Simulation summary

When the (11-20) surface of In2Ga2AsSb3 (P3m1) (4.4 Å film) is calculated with PBEsol, the calculated min. direct gap is 1.393 eV.

We ran HSE06 on rhombohedral MgNiO3(0001) (R-3, no. 148) (13.5 Å slab) and found that its calculated min. direct gap is 2.789 eV.

When tetragonal magnesium fluoride(001) (13.8 Å slab) is calculated with HSE06, the calculated min. direct gap is 8.118 eV. Experiment gives bulk MgF2 (P42/mnm) a band gap of 12.4 eV (reflectance).

We ran PBEsol on cubic zinc peroxide(110) (6.9 Å slab) and found that its calculated min. direct gap is 1.580 eV.

When chalcopyrite silver indium selenide(110) (6.4 Å slab) is calculated with HSE06, the calculated min. direct gap is 2.303 eV. As measured, bulk AgInSe2 (chalcopyrite, I-42d) has a band gap of 1.24 eV.

We ran HISS on the (001) face of monoclinic BeP2 (beryllium diphosphide) (C2/c, no. 15) (3.7 Å slab) (remark: doubtful: the gap is so narrow that the bands may be crossed or inverted) and found that its calculated min. direct gap is 0.357 eV.

When monoclinic In2Ga2BAs5(010) (Cm, no. 8) (5.9 Å slab) is calculated with HSE06, the calculated min. direct gap is 0.924 eV.

When orthorhombic BeCd2SeTe2(010) (Imm2, no. 44) (8.5 Å slab) is calculated with HSEsol, the calculated min. direct gap is 1.955 eV.

We ran HSE12s on monoclinic Sn2GeSi (P2_1/m, no. 11) and found that its calculated min. direct gap is 0.554 eV.

We ran HISS on the (100) surface of LiBaBi (P4/nmm) (14.9 Å film) and found that its calculated min. direct gap is 1.343 eV.

We ran r²SCAN+D3(BJ) on tetragonal CsKS (P4/nmm, no. 129) and found that its calculated min. direct gap is 2.982 eV.

We ran mBEEF on tetragonal CsRbOsO4(100) (I-4, no. 82) (6.6 Å slab) and found that its calculated min. direct gap is 1.333 eV.

When the (010) surface of LaCuO3 (Pbcm) (6.3 Å film) is calculated with HSE06, the calculated min. direct gap is 2.508 eV.

We ran HSE06 on tetragonal K3In2Br5(110) (I4/mmm, no. 139) (13.0 Å slab) and found that its calculated min. direct gap is 3.244 eV.

We ran HSE06 on hexagonal NbCuSe2(11-20) (P6_3mc, no. 186) (8.8 Å slab) and found that its calculated min. direct gap is 0.432 eV.

We ran PBEsol+D3 on monoclinic AsSeCl (C2/m, no. 12) and found that its calculated min. direct gap is 1.334 eV.